DFT results

| Formula | Space group | System | measured | Method | Remark | Result |
|---|---|---|---|---|---|---|
| Be₂Zn₅S₇ | #160 | +1% (0001) biaxial strain | - | hybrid DFT (HSE06) | - | computed bandgap 3.7 eV |
| ScNiSb | #216 | same cell size and shape as LuNiSb | - | DFT (r2SCAN) | - | Voigt–Reuss–Hill shear modulus 60.16 GPa; Hill-averaged Young's modulus 144.2 GPa; single-crystal elastic constant C11 162.6 GPa; single-crystal elastic constant C12 38.20 GPa; single-crystal elastic constant C44 58.85 GPa |
| Sr₁₂Si₃GeO₄ | #6 | +3% strain applied along the [001] axis | - | DFT (r2SCAN) | - | direction-averaged hole mass m_h (harmonic mean) 0.219 m₀; strain energy 4.832 meV/atom; uniaxial normal stress (compression negative) 1.985 GPa |
| In5N2P2Sb | R3m | at 4 GPa | - | DFT (r2SCAN) | - | computed bandgap 0.0 eV |
| Os₃Pd₄ | #12 | - | - | HSE12s | - | volume per atom 14 Å³ per atom |
| InGaS₂Se | #36 | - | - | PBEsol+D3(BJ) | - | direction-averaged hole mass m_h (harmonic mean) 0.657 m₀ |
| barium chromate(VI) | #88 | uniaxial [100] strain of -1.5%, laterally clamped | - | DFT (r2SCAN) | - | conduction-band effective mass 3.54 m₀ |
| VS | Pnma | +0.8% uniaxial strain along [100] | - | DFT (LDA) | - | mean density of states in a window of roughly ±0.2 eV centred on E_F 0.951 states/eV per atom |
| CoTeBr | P3m1 | - | - | rev-vdW-DF2 | - | formation enthalpy -0.4 eV/atom |
| Li₂Ba₇Cd₂P₁₂O₄₀ | #2 | - | - | MS-PBEl | - | conduction-band effective mass 1.13 m₀ |
| MnRh₂Ga | #225 | - | - | DFT (r2SCAN) | - | volume per atom 14 Å³ per atom |
| InWN₃ | #26 | - | - | HSE06+BSE | - | median energy of optical excitations 4.572 eV |
| NaBa₃Ta₂O₉ | #164 | - | - | hybrid DFT (HSE06) | - | volume per atom 15 Å³ per atom |
| Li2SiF6 | P321 | on the lattice of Li2GeF6 | - | DFT (r2SCAN) | - | static relative permittivity 8 |
| wurtzite lithium chloride | - | - | LiCl (Fm-3m): highest zone-centre phonon = 201 cm⁻¹ (film, far-infrared transmission) | DFT (PBEsol) | without LO-TO splitting | maximum zone-center phonon frequency (no LO-TO splitting) 373 cm-1 |
| Cs₄Ge₂Cl₄IBr₃ | #38 | - | - | DFT (r2SCAN) | - | ρ 3.792 g cm⁻³; nearest-neighbor distance averaged over all atoms 3.000 Å; unit-cell parameter a 7.559 Å; b lattice parameter 7.556 Å; lattice constant c 18.18 Å; mean distance d_avg of the 6 nearest atoms from the Ge site 2.737 Å |
| Cs₂SnIClBr₂ | #6 | - | - | DFT (PBEsol) | doubtful: the gap is so narrow that the bands may be inverted | direction-averaged hole mass m_h (harmonic mean) 1.834 m₀ |
| LuMn2Al5 | I4/mmm | - | - | PBEsol+DMFT | - | largest long-lived d-shell local moment in the paramagnetic state 2.633 μ_B; maximum short-time (τ = 0) d-shell moment 3.023 μ_B |
| Co5In2Ni | R3m | -1% biaxial strain in the (10-10) plane | - | hybrid DFT (HSE06) | - | computed bandgap 0.0 eV |
| HfSnS₂Se₂ | #164 | - | - | vdW-DF-cx | - | computed bandgap 0.2 eV |
| layered LiTiS2 | P-3m1 | - | - | DFT (PBEsol) | - | mean density of states in a window of roughly ±0.4 eV centred on E_F 0.455 states/eV per atom |
| CaBiAsO6 | P312 | - | - | DFT (r2SCAN) | - | conduction-band effective mass 0.45 m₀ |
| CaSnO3 | R-3 | - | volume = 13.29 Å³/atom (diffraction) | hybrid DFT (HSE06) | - | volume per atom 13 Å³ per atom |
| MgCd2Zn2O5 | Cm | - | - | hybrid DFT (HSE06) | - | computed bandgap 2.0 eV |
| CeCoAs2 | P4/nmm | - | - | DFT (PBEsol) | doubtful: the average over energy may be far from the value at the Fermi level itself, and can even change the other way | mean density of states in a window of roughly ±0.2 eV centred on E_F 1.063 states/eV per atom |
| Sc₂MnAgC | #123 | - | - | DFT (PBEsol) | not the ground state; doubtful | lowest zone-center optical phonon frequency (negative if imaginary) 87.35 cm-1 |
| Fe₄CoNi₂ | #42 | +3% (001) biaxial strain | - | hybrid DFT (HSE06) | - | magnetic moment 2.2 μ_B/atom |
| LiCuZnHfS₄ | #16 | - | - | TPSS | - | conduction-band effective mass 0.51 m₀ |
| InGaAl₂BSb₅ | #8 | - | - | DFT (r2SCAN) | doubtful: the gap is so narrow that the bands may be inverted | direction-averaged hole mass m_h (harmonic mean) 0.103 m₀ |
| Ag₆ZnGa | #187 | at 3 gigapascals | - | CHGNet 0.3.0 (machine-learned potential) | - | volume per atom 17 Å³ per atom |
| Ti8SnGeN4O2 | Imm2 | -3.6% biaxial strain in the (001) plane, other dimensions held | - | DFT (r2SCAN) | - | nearest-neighbor distance averaged over all atoms 2.129 Å; shortest bond length from O to its first coordination sphere 2.168 Å; longest O bond length in the first coordination shell 2.215 Å |
| Rb₂MnBr₄ | #139 | - | - | hybrid DFT (HSE06) | not the ground state | single-crystal elastic constant C44 5.16 GPa; max. atomic spin moment m_s 4.678 μ_B; Poisson's ratio from the Hill-averaged bulk and shear moduli 0.304; longitudinal sound velocity v_l (polycrystalline) 2.744 km s⁻¹; aggregate shear-wave velocity V_S 1.456 km s⁻¹; Θ_D (elastic) 147.4 K |